[GGA-PBEsol] CuFe5Se6 (P-3m1), -1% uniaxial strain along [11-20]: avg. transverse strain ε_T = 0.337 %
[GGA-PBEsol] L10 FeNi (#123), -1% (001) biaxial strain (remark: doubtful): E(ε) − E(0) = 2.140 meV/atom
[r²SCAN] K2PbSiTe4 (C2/m), +1.5% biaxial strain in the (001) plane: density of states N(E) averaged over approximately E_F ± 0.2 eV = 0.454 states/eV per atom
[HSE06@PBE] lead(II) zirconate (PbZrO3) (#221), at a pressure of 5 GPa: calculated E_g = 3.48 eV
[LDA] NaAlSi (P4/nmm), +2.25% biaxial strain in the (001) plane: density of states N(E) averaged over approximately E_F ± 0.2 eV = 0.141 states/eV per atom, E(ε) − E(0) = 6.435 meV/atom, average in-plane stress (σ_xx + σ_yy)/2 (tensile > 0) = 2.296 GPa
[GGA-PBEsol] TiTaRu2 intermetallic (#123), at a pressure of 4 GPa (remark: without LO-TO splitting): highest phonon wavenumber at q = 0 (without LO–TO splitting) = 282 1/cm
[optB88-vdW] zinc silicon nitride (ZnSiN2) (#160), -2% (0001) biaxial strain: E(ε) − E(0) = 10.31 meV/atom, average in-plane stress (σ_xx + σ_yy)/2 (tensile > 0) = -8.037 GPa
[WC] ordered Ge0.25Si0.75O2 (#5), (001) biaxial strain, ε_∥ = +1.6%, ε_⊥ = 0: calculated E_g = 5.02 eV
[LDA] TaMo3S8 (Imm2), +4.5% biaxial strain in the (010) plane: average volume per atom = 18.4 A^3/atom
[LAK] rhodium boride (Rh5B4) (#194) (remark: doubtful): density of states N(E) averaged over approximately E_F ± 0.4 eV = 0.311 states/eV per atom
[GGA-PBE] Fe2CoNi intermetallic (#25), +2.4% [001]/[010] shear strain: density of states N(E) averaged over approximately E_F ± 0.4 eV = 1.006 states/eV per atom, spin polarisation in the vicinity of the Fermi level = -38.95 %, largest atomic spin magnetic moment = 2.550 μ_B
[SevenNet-l3i5 (machine-learned potential)] lanthanum iron oxide (La3FeO6) (#156) (remark: without LO-TO splitting): highest phonon wavenumber at q = 0 (without LO–TO splitting) = 616 1/cm
[PET-MAD-S 1.6 (machine-learned potential)] BaSrF4 (P4/mmm): E_f = -4.23 eV per atom
[SevenNet-0 (machine-learned potential)] B2 MgAg (Pm-3m), +0.75% biaxial strain in the (111) plane: average volume per atom = 18.8 A^3/atom [observed: unstrained MgAg (Pm-3m): volume = 17.64 Å³/atom (diffraction)]
[GGA-PBEsol] WTaAl10 intermetallic (#149): average volume per atom = 15.5 A^3/atom
[PET-OMat-S (machine-learned potential)] RuCoPtSi6 (P3m1): bulk elastic modulus = 156 GPa
[GGA-PBEsol] tantalum hafnium tungsten nitride (TaHfW2N4) (#8): density of states N(E) averaged over approximately E_F ± 0.4 eV = 0.263 states/eV per atom, energy per atom referenced to the Pmm2-ordered phase with 44% unlike pairs = -3.339 meV/atom
[RPBE] scandium bismuth iron oxide (ScBiFe2O6) (#146): calculated direct band gap = 1.034 eV
[HSE] cadmium monosulfide (CdS) (#186), +1% (10-10) biaxial strain: calculated direct band gap = 2.031 eV [observed: unstrained CdS (cubic, F-43m): band gap = 2.5 eV (direct)]
[PET-OMAD-S (machine-learned potential)] tin silicide (SnSi11) (#8): average volume per atom = 21.0 A^3/atom
[PET-MAD-S 1.6 (machine-learned potential)] ordered W0.6Mo0.4 (#69), -2% (001) biaxial strain: E(ε) − E(0) = 16.78 meV/atom, average in-plane stress (σ_xx + σ_yy)/2 (tensile > 0) = -8.635 GPa
[PBE+D3(BJ)] tin carbide (SnC3) (#187): average volume per atom = 15.6 A^3/atom
[HSE] Na3OCl (Pm-3m), -1% biaxial strain in the (001) plane: calculated E_g = 3.83 eV
[r²SCAN+D3(BJ)] zirconium tin telluride (ZrSnTe4) (#164), (0001) biaxial strain, ε_∥ = +1%, ε_⊥ = 0: nearest-neighbor distance averaged over all atoms = 2.933 Å, min. Sn–1NN distance = 2.941 Å, first-shell Sn bond distance (max.) = 2.941 Å
[PBE+D3(BJ)] indium(II) sulfide (InS) (#225), in the unit cell of InSe: density of states N(E) averaged over approximately E_F ± 0.2 eV = 0.551 states/eV per atom
[r²SCAN+D3(BJ)] Al3B5Si (Amm2) (remark: doubtful: it includes the strain energy of another functional's geometry): E_f = 0.19 eV per atom
[PBE+D3(BJ)] LiAg2 (P6/mmm): lowest zone-center optical phonon frequency (negative if imaginary) = -64.16 1/cm
[r²SCAN] B1 lithium fluoride, -0.5% uniaxial strain parallel to [001]: E(ε) − E(0) = 0.021 meV/atom, uniaxial normal stress (compression negative) = -0.630 GPa
[PET-OMAD-S+D3(BJ) (machine-learned potential)] diarsenic tritelluride (As2Te3), atomically thin sheet: E_f = 0.20 eV per atom
[PET-OMat-S (machine-learned potential)] lanthanum monosilicide (LaSi) (#63): lowest zone-center optical phonon frequency (negative if imaginary) = 99.27 1/cm
[GGA-PBEsol] potassium lanthanum iridium oxide (KLaIrO4) (#107), (110) biaxial strain, ε_∥ = +1.5%, ε_⊥ = 0: calculated E_g = 0.00 eV
[PBE+U] B1 C1 Eu1 Rh1 (#76): average volume per atom = 15.8 A^3/atom